First-principles data

Sn5Se5S (C2/m) by r2SCAN meta-GGA -> volume 27.0 Å3/atom
RbAg3Se2 (C2/m) by DFT (PBEsol) -> volume 23.9 Å3/atom; vs experiment: volume = 24.75 Å³/atom (diffraction)
Ca2Rh2SiGeN2 (P21/m) by r²SCAN+D3(BJ) -> volume 15.8 Å3/atom
CaMg2PAs (P3m1) by r²SCANh -> volume 22.3 Å3/atom
Ga3PAs2 (Cc) by MACE-MPA-0 (machine-learned potential) -> volume 22.6 Å3/atom
HfZn8 intermetallic (I4/mmm) by vdW-DF-C09 -> volume 14.5 Å3/atom
TaTe2 (tantalum telluride) (P-6m2) by DFT-LDA -> volume 25.2 Å3/atom; vs experiment: TaTe2 (C2/m): volume = 26.32 Å³/atom (diffraction)
LaSb2 (lanthanum antimonide) (P21/c) by MACE-MPA-0 (machine-learned potential) -> volume 30.6 Å3/atom